Formula; Space group; Case; Functional; Calculated smallest direct gap [eV]; experiment
CdZn2S3 (100); I-4m2, tetragonal; 7.9 Å film; DFT-PBE; 1.959; -
ZnPbNP; P3m1; (11-20) surface, 3.8 Å film; rVV10; 0.559; -
BaMg2P2 (11-20); P-3m1, trigonal; 6.6 Å film; PBE+D4; 1.096; -
GeO2; -; (001) film, about 9 Å thick, with Se for the outermost O; DFT-HSE06; 2.349; -
Sn2SiGe3 (11-20); P3m1, trigonal; 6.3 Å film, hydrogen-capped; PBE+D3; 1.452; -
ordered Ge0.25Si0.75 (001); C2/m, monoclinic; 13.4 Å film, hydrogen-capped; DFT-PBE; 1.159; -
ZnSe (zinc selenide); -; slab model of the (10-10) surface, about 14 Å thick; HSE06@PBE; 2.658; -
AlTaO4 (aluminum tantalate); C2/m, monoclinic; (001)-oriented surface, 6.2 Å film; PBE0@PBE; 6.912; -
ordered Si0.5Ge0.25Sn0.25 (11-20); R3m, rhombohedral; 6.1 Å film, hydrogen-capped; DFT-r2SCAN; 1.639; -
ZrTiN2Cl2; Pmm2, orthorhombic; two-dimensional structure, 2 layers; PBE+D3(BJ); 0.504; -
zinc-blende gallium nitride; -; -; PBE0@PBE; 3.670; band gap 3.3 eV (zincblende, 0 K, direct)
chalcopyrite copper indium telluride (110); -; 8.7 Å film; RPBE; 0.785; bulk CuInTe2 (I-42d): band gap 0.96 eV
ordered PbS0.5Se0.5; R-3m, rhombohedral; -; HSE06@PBE; 0.575; PbS0.5Se0.5 (alloy, Fm-3m): band gap 0.33 eV (300 K)
SrCdSnH2 (11-20); P3m1, trigonal; 9.5 Å film; DFT-HSE06; 1.148; -
orthorhombic barium iodide (001); Pnma, orthorhombic; 16.3 Å film; HSE06@PBE; 4.637; -
HfZrO4; P21/m; -; HSE06@PBE; 6.311; -